First-principles data

## monoclinic Sc₈C₂N₃ (C2/m, #12)
r²SCAN with the coupling to phonons results
Sommerfeld constant γ from r2SCAN: 11.24 mJ/(mol K²)

## Ca6N3I2Cl (P-3m1)
r²SCAN results
magnetic moment per atom: 0.00 Bohr magnetons per atom

## rhombohedral AlGeP (R3m, #160)
r²SCAN results
volume: 21.4 Å^3/atom

## InAlSb2 (P-4m2)
Boltzmann equation in r²SCAN+rVV10 results
fractional contribution of intermode tunnelling to κph at T = 300 K from the phonon Boltzmann equation in r2SCAN: 0.28 %
max-to-min anisotropy ratio of the phonon thermal conductivity at 300 K from r²SCAN BTE calculations: 1.26
smallest eigenvalue of the κL tensor at 300 K (r2SCAN-BTE): 13.75 W/m·K
mode-averaged phonon linewidth normalized by frequency at 300 K in r2SCAN with van der Waals corrections: 0.6 %
average κL at 300 K (BTE, r2SCAN): 16.18 W/m·K

## orthorhombic HfSe₅ (Cmcm, #63)
r²SCAN+D4 results
G: 14 GPa
E: 37 GPa

## wurtzite GaP (P63mc), temperature: 300
HSE06 results
lattice contribution to the thermal conductivity at 300 K, maximum over all directions (Boltzmann transport, HSE06): 116.26 W/m·K
directionally averaged lattice thermal conductivity κL of the isotopically pure crystal at 300 K from the HSE06 phonon BTE: 125.85 W/m·K
fractional four-phonon scattering rate Γ4/Γ_tot of heat-carrying phonons at 300 K from the HSE06 Boltzmann transport equation (BTE): 20.0 %
mean free path above which phonons carry half of the heat at 300 K (Boltzmann transport, HSE06): 1182.2 nm
lattice thermal conductivity along the a axis at 300 K from the Boltzmann transport equation with HSE06: 116.26 W/m·K
b-axis lattice thermal conductivity at 300 K (HSE06, phonon BTE): 116.26 W/m·K
lab value: GaP (F-43m): thermal conductivity = 75.2 W/(m K) (300 K)

## CaAuBi (F-43m)
GGA-PBEsol results
G: 28 GPa
E: 72 GPa

## tetragonal LiTiGa₆ (P4/mmm, #123)
r²SCAN results
300 K resistivity of 8-nm-wide square nanowires from r2SCAN, corrected for spin-orbit interaction where applicable: 30.1 micro-ohm cm
electron transport relaxation time τtr at 300 K (Drude model, r2SCAN, incl. any SOC correction): 10.9 fs
phonon contribution to the electrical resistivity at 77 K (Ziman formula): 3.16 micro-ohm cm
r2SCAN plasma energy including any spin-orbit correction: 4.63 eV
relative increase in electron-phonon resistivity with temperature at 300 K in r²SCAN (spin-orbit correction included, if any): 0.364 % per K
maximum-to-minimum directional resistivity ratio from r2SCAN with any spin-orbit coupling correction: 1.58

## rhombohedral Mn₂FeTaO₆ (R3, #146)
r²SCAN results
density: 6.65 g cm⁻³
energy relative to competing phases: 29 meV per atom
cohesive energy: 5.90 eV per atom

## orthorhombic Mg₂ZnSe₂S (Cmc2₁, #36)
HSE06 results
magnetic moment per atom: 0.00 Bohr magnetons per atom

## In3GaTe4 (I-42m), (110) surface
r²SCAN results
E_vac − E_VBM: 4.39 eV

## rhombohedral BaAlBO₄ (R3, #146)
r²SCAN results
G: 56 GPa
E: 143 GPa

## trigonal Th₂N₂S (P3̄m1, #164)
r²SCAN results
magnetic moment per atom: 0.00 Bohr magnetons per atom

## cubic GeSi₇ (P4̄3m, #215)
r²SCANh results
electronic dielectric constant: 11.43
minimum optical phonon frequency at q = 0: 132 cm⁻¹
maximum zone-center phonon frequency with LO-TO splitting: 514 cm⁻¹

## orthorhombic TlCu₂TaS₄ (Ama2, #40)
r²SCAN results
volume: 23.5 Å^3/atom
lab value: volume = 23.07 Å³/atom (diffraction)

## Al5C3N (P63/mmc)
HSE06 results
lattice thermal conductivity along the a axis at 300 K from the Boltzmann transport equation with HSE06: 18.08 W/m·K
b-axis lattice thermal conductivity at 300 K (HSE06, phonon BTE): 18.08 W/m·K
κL,c (300 K, BTE, HSE06): 16.31 W/m·K
mean free path above which phonons carry half of the heat at 300 K (Boltzmann transport, HSE06): 32.7 nm
directionally averaged lattice thermal conductivity κL of the isotopically pure crystal at 300 K from the HSE06 phonon BTE: 17.56 W/m·K
fractional four-phonon scattering rate Γ4/Γ_tot of heat-carrying phonons at 300 K from the HSE06 Boltzmann transport equation (BTE): 4.2 %

## BaCuSF (P4/nmm), (100) surface
r²SCAN results
specific surface energy: 0.54 J/m²

## hexagonal Ti₁₀Sn₃Sb₃(112̄2) surface (P6̄2m, #189)
r²SCAN+rVV10 results
specific surface energy: 1.53 J/m²

## tetragonal Li₅MgIn₂ (I4/mmm, #139)
r²SCAN results
G: 18 GPa
E: 45 GPa

## spinel Y₂CdSe₄ (Fd3̄m, #227)
G0W0@r²SCAN (with r²SCAN's spin-orbit coupling added) results
theoretical minimum direct band gap (G0W0+SOC): 1.89 eV
theoretical ΔEg (direct minus fundamental, SOC-corrected G0W0): 0.00 eV

## monoclinic Ba₂YAg₅Se₆ (C2/m, #12)
r²SCAN results
G: 20 GPa
E: 53 GPa

## rhombohedral SmThN₂ (R3̄m, #166)
r²SCAN+rVV10 results
volume: 16.7 Å^3/atom

## rhombohedral Y₃VO₆(213̄1) surface (R3̄, #148)
r²SCAN results
E_vac − E_VBM: 3.26 eV

## tetragonal La₂GeS (I4₁/amd, #141)
Boltzmann equation in r²SCAN results
remark: without scattering by electrons; metallic, and in good metals electrons carry most of the heat; the lattice part leaves out scattering by electrons, so may be too high
max-to-min anisotropy ratio of the phonon thermal conductivity at 300 K from r²SCAN BTE calculations: 1.19
smallest eigenvalue of the κL tensor at 300 K (r2SCAN-BTE): 8.75 W/m·K
mean phonon thermal conductivity at 300 K calculated with the r2SCAN functional: 9.88 W/m·K